Calculated properties

Compound; Symmetry; Case; Method; Remark; Result; lab value
BaAl2Sn2; I4/mmm; neutral Ba vacancy, 25-atom cell, from the pure elements; PET-OMat-S (machine-learned potential); -; E_f 2.30 eV; -
Ni5Pd2Pt2; #12; -; EAM (force field); -; "Hill-averaged shear modulus G_H 53.53 GPa; Young's modulus (Voigt–Reuss–Hill average) 146.8 GPa; Hill-averaged Poisson ratio 0.372; longitudinal sound velocity v_l (polycrystalline) 4.455 km/s; aggregate shear-wave velocity V_S 2.013 km/s; Debye temperature Θ_D from the average sound velocity 291.0 K"; -
Pd3Pt4TiSi8; #6; -; LDA; -; density of states within about 0.4 eV of the Fermi energy 0.388 states/eV per atom; -
Al2ZnCu2; #59; -; r²SCAN; -; cell volume per atom 14.4 A^3/atom; -
ZrBaN2; -; (100)-oriented slab, roughly 10 Å in thickness, outermost Ba sites occupied by Sr; vdW-DF3-opt2; -; CBM depth below vacuum 2.17 eV; -
Al2Ta3Zr3C4; #156; Sn substituting for Al (SnAl) (next to 6 Al, 3 Ta and 3 Zr), substituted fraction x = 1/6; r²SCAN; -; substitution energy -0.19 eV; -
Si4CSnGe2; #8; -; HSE06; doubtful: the cell and its end members may not have kept one structure; Si4CGe3–Si4CSn3 mixing energy (Cm endmembers as reference) 72.93 meV atom⁻¹; -
magnesium tantalate (MgTa2O6); #136; Sn substituting for Ta (SnTa), substituted fraction x = 1/8; HSE06; -; "computed largest E_g near the Fermi energy 4.394 eV; computed HOMO-LUMO energy gap ΔE_HL 0.000 eV"; MgTa2O6 (P42/mnm): optical gap 4.28 eV (at an unstated temperature, from the absorption edge in transmission, on a single crystal)
Ta2MnS6; #12; two-dimensional structure, 2-layer slab; rVV10; -; "average nearest-neighbor distance 2.397 Å; thickness excluding van der Waals radii 9.081 Å; average layer spacing d_avg 6.002 Å"; -
InAgGa2S4; I4/m; -; r²SCAN; doubtful; "n(589 nm) 2.838; extinction coefficient κ (λ = 589 nm) 0.402; extinction coefficient κ (λ = 193 nm) 1.946"; -
kusachiite (copper bismuth oxide); -; Pt substituting for Cu (PtCu), substituted fraction x = 1/4; r²SCAN; not the ground state; substitution energy 0.48 eV; -
Nb10Ge7; P-31m; neutral Ge vacancy (6-fold site), 34-atom cell; r²SCAN; -; density of states within about 0.4 eV of the Fermi energy 0.593 states/eV per atom; -
Mg3Rh3Ge; R-3m; In substituting for Mg, 1 in 12; optB88-vdW; doubtful: it includes the strain energy of another functional's geometry; substitution energy 0.35 eV; -
ZrPdGe; Pnma; -; r2SCAN+D3(BJ)-ATM; -; cell volume per atom 17.0 A^3/atom; -
SrAs2O6; #193; -; HSE06; -; computed band-gap energy 5.69 eV; -
VHf4TaC6; P1; neutral Hf vacancy (site 4 of 4), 36-atom cell; vdW-DF; -; density of states within about 0.4 eV of the Fermi energy 0.267 states/eV per atom; -
Pt2S3; R-3m; neutral Pt vacancy (3-fold site), 40-atom cell; rev-vdW-DF2; -; density of states within about 0.4 eV of the Fermi energy 0.254 states/eV per atom; -
Mn2CrSi; #123; -; GGA-PBEsol; -; E_form -0.34 eV atom⁻¹; -
AlGaSc; -; (001)-oriented slab, approximately 8 Å thick, indexed in the ordered unit cell, with Ge on the outermost Ga sites; r²SCAN; -; vacuum work function 3.15 eV; -
AlRh3; #139; Pb substituting for Al (PbAl), substituted fraction x = 1/8; HSE06; -; density of states within about 0.4 eV of the Fermi energy 0.496 states/eV per atom; -
MnCdBr4; #166; neutral H in an interstitial position (H_i), supercell of 24 atoms; r2SCAN+rVV10; -; "net spin magnetisation per cell 19 Bohr magnetons; maximum spin magnetic moment on a single atom 4.529 Bohr magnetons"; -
La8AsP3Se4; #5; -; AM05; -; density of states within about 0.4 eV of the Fermi energy 0.410 states/eV per atom; -
AlB2-type TiB2; P6/mmm; Pb substituting for Ti, 1 in 8; GGA-PBEsol; -; substitution energy 9.84 eV; -
Ru2CaSrO6; #38; Cl substituting for O (ClO) (site 2 of 4), substituted fraction x = 1/18; SevenNet-l3i5 (machine-learned potential); -; substitution energy 2.08 eV; -
La2Mn2CGe2; C2/m; (010) surface, 6.1 Å film; r²SCAN; -; net spin moment 1.05 μB/atom; -
Ti2NbCN2; I4mm; (100) surface, 7.6 Å film; r2SCAN+D3(BJ)-ATM; -; surface energy per unit area 3.36 J/m^2; -
NiScMg(001) surface; #63; slab thickness = 9.4 Å; r²SCAN; -; "average nearest-neighbor distance 2.564 Å; z_max − z_min of the slab's atomic positions 7.581 Å; minimum interatomic distance 2.450 Å"; -
Zr3Co2PtAl3; P-62m; (10-10) surface, 12.0 Å film; rVV10; doubtful: it includes the strain energy of another functional's geometry; surface energy per unit area 2.27 J/m^2; -
W3VTa2(110) surface; #123; slab thickness = 4.5 Å; r²SCAN; -; vacuum work function 4.70 eV; -
CuMn2As2O8; #2; neutral O vacancy (VO) (site 2 of 4), supercell of 26 atoms; HSE06; doubtful; "computed largest E_g near the Fermi energy 1.115 eV; computed HOMO-LUMO energy gap ΔE_HL 1.115 eV; net spin magnetisation per cell 18 Bohr magnetons; maximum spin magnetic moment on a single atom 4.571 Bohr magnetons"; -
VNiCo4S8; #160; neutral S vacancy (Vac_S) (next to 4 Co), 28-atom supercell, referenced to the pure elements; GGA-PBEsol; -; E_f 2.91 eV; -
PtCs2P2; #15; -; HSE06; -; "computed largest E_g near the Fermi energy 1.458 eV; computed HOMO-LUMO energy gap ΔE_HL 1.458 eV"; -